Computed values

crystal & space group & system & experimental value & functional & remark & result \\
\hline
half-Heusler lithium zinc phosphide & - & - & highest zone-centre phonon 363 cm⁻¹ (Raman scattering) & HSE06 & without LO-TO splitting & highest optical phonon frequency at Γ 367 1/cm \\
KSb2 & Fd-3m & - & - & PBE & - & net spin moment 0.00 μ_B/atom \\
CaBePH & P3m1 & temperature: 300, carriers: holes, doping: 19 & - & AMSET in r2SCAN & - & AMSET hole drift mobility at room temperature 124 cm² V⁻¹ s⁻¹; thermoelectric power from AMSET for 10¹⁹ holes/cm³ at room temperature 185 μV K⁻¹; AMSET-calculated p-type power factor maximized over carrier concentration at room temperature 7.3 μW/(cm K²) \\
CsPb7 & R-3m & - & - & PBEsol & - & density 9.24 g/cm^3; N(E_F) 0.52 per eV per atom \\
Rb2Ag2SeS & Amm2 & - & - & r2SCAN+rVV10 & - & net spin moment 0.00 μ_B/atom \\
LiSc2TcAg2 & P4/mmm & - & - & r2SCAN & - & phonon-limited resistivity at room temperature along the most conductive direction (r2SCAN) 8.39 μΩ-cm; ratio of the largest to the smallest principal resistivity calculated with r2SCAN 3.09; electrical resistivity due to phonon scattering at 77 K, calculated with Ziman's formula and the r2SCAN functional 2.51 μΩ-cm; temperature coefficient of resistivity (TCR) due to electron-phonon scattering at room temperature, calculated with r2SCAN 0.36 % per K; Drude mean free time of electrons at room temperature from the r2SCAN functional 13.6 fs; r2SCAN plasma frequency 4.86 eV \\
CuNi2FeO4 & Cmmm & - & - & r2SCAN+U & - & net spin moment 0.12 μ_B/atom \\
AuSb7Te & P3m1 & - & - & r2SCAN & - & mean atomic volume 29.2 Å³ per atom \\
KBeBO3 & P21 & - & - & r2SCAN+rVV10 & without LO-TO splitting & highest optical phonon frequency at Γ 1335 1/cm \\
Na3Li2Hg3 & P63/mcm & - & - & r2SCAN+rVV10 & - & density 6.20 g/cm^3; energy above the convex hull of competing phases 29 meV/atom; cohesive energy 1.34 eV atom⁻¹; N(E_F) 0.34 per eV per atom \\
CaGe2S5 & Fd-3m & - & - & r2SCAN+rVV10 with independent particles and HSE06's gap, at 589 nm & - & birefringence Δn at 589 nm for a photon energy below the direct gap 0.000 \\
ZrTi2Sb & P42/mmc & - & - & r2SCAN & - & mean atomic volume 19.4 Å³ per atom \\
Zr2PI2 & P-3m1 & - & - & isotropic Eliashberg theory in PBEsol & - & superconducting critical temperature T_c from the isotropic Eliashberg equations 0.0 K \\
AlSiS4 & C2/m & - & - & LDA & - & TD-DFT optical penetration depth δ_p at λ = 30.4 nm 327.5 nm; TD-DFT optical penetration depth δ_p at λ = 58.4 nm 19.2 nm; reflectance at a wavelength of 30.4 nm from time-dependent density functional theory 0.23 %; reflectance at a wavelength of 58.4 nm from time-dependent density functional theory 9.6 %; 1/e absorption depth at 30.4 nm normalised to that at 58.4 nm 17.1 \\
titanium oxyfluoride & P4/mmm & - & - & optB86b-vdW & - & mean atomic volume 14.1 Å³ per atom \\
LiRuP & P4/nmm & - & - & r2SCAN & - & mean atomic volume 15.2 Å³ per atom \\
Na4CaBi2 & R-3m & - & - & r2SCAN+rVV10 & without LO-TO splitting & highest optical phonon frequency at Γ 210 1/cm \\
Ca2ThS3 & P-3m1 & - & - & r2SCAN, from the optical spectrum & - & intraband plasma energy ħω_p 1.94 eV \\
PNS & I212121 & - & - & r2SCAN+rVV10 & - & heat of formation -0.23 eV atom⁻¹ \\
MnBr3 & P-31m & - & - & r2SCAN+rVV10 & - & net spin moment 1.00 μ_B/atom \\
Ba2ZnBi2 & Ibam & - & - & PBEsol & - & heat of formation -0.78 eV atom⁻¹ \\
Hg2GeSe2S2 & P21 & - & - & r2SCAN & - & effective hole mass m_h* along the direction of largest mass 1.61 m₀; hole density-of-states effective mass 1.64 m₀; VB1–VB2 splitting at the VBM 0.04 eV; minimum energy spacing between the highest and second-highest valence bands near the band edge 0.00 eV \\
TlIr2O4 & P2/m & - & - & r2SCAN & - & C* value in CIELAB colour space 7; L* 52; a* (redness/greenness) -3; b* value -7; plasma energy (minimum over polarisation directions) 0.49 eV; solar absorptivity of a planar surface 78 % \\
SrPtIn4 & Cmcm & - & - & r2SCAN & - & width of the energy window where the principal components of Re ε differ in sign 0.00 eV; C* value in CIELAB colour space 4; L* 85; a* (redness/greenness) 1; b* value 4; plasma energy (minimum over polarisation directions) 3.88 eV \\
Be2PtSe3 & P42/mmc & - & - & r2SCAN & - & mean atomic volume 18.7 Å³ per atom \\
LiMgRhZn & F-43m & - & - & r2SCAN & - & resistivity ρ at 300 K 6.8 μΩ-cm \\
NaBiO2 & R-3m & - & - & r2SCAN & - & heat of formation -1.36 eV atom⁻¹ \\
CdI & P-3m1 & - & - & r2SCAN, averaged at 300 K & - & direction-averaged hole mass 0.67 m₀ \\
Nb3H & I-4m2 & - & - & anisotropic Eliashberg theory in PBEsol & - & T_c (aniso. Eliashberg) 3.6 K \\
Li2TiTe3 & C2/m & - & - & HSE06 & - & calculated energy gap 0.61 eV \\
NbP3O10 & P21 & - & - & r2SCAN & - & mean atomic volume 14.0 Å³ per atom \\
Os2B & P63/mmc & - & - & LDA & - & TD-DFT optical penetration depth δ_p at λ = 30.4 nm 22.0 nm; TD-DFT optical penetration depth δ_p at λ = 58.4 nm 4.1 nm; reflectance at a wavelength of 30.4 nm from time-dependent density functional theory 1.56 %; reflectance at a wavelength of 58.4 nm from time-dependent density functional theory 41.6 % \\